Simulation summary

PBEsol run on Sc2GeO5 (space group C2/c) (remark: without LO-TO splitting) finished: top optical phonon = 823 cm-1
r2SCAN+rVV10 run on RhGe (space group P63mc) (remark: doubtful: it includes the strain energy of another functional's geometry) finished: energy of formation = 0.05 eV/atom; vs experimental value: RhGe (Pnma): formation enthalpy -113.8 kJ/mol, or -0.5897 eV/atom (direct synthesis calorimetry)
r2SCAN run on CuBiO2 (space group Pma2) finished: theoretical band gap = 1.12 eV
PBEsol+D3(BJ) run on Cu2SiSe3 (space group Cc), +4.5% biaxial strain in the (100) plane finished: theoretical smallest direct gap = 0.197 eV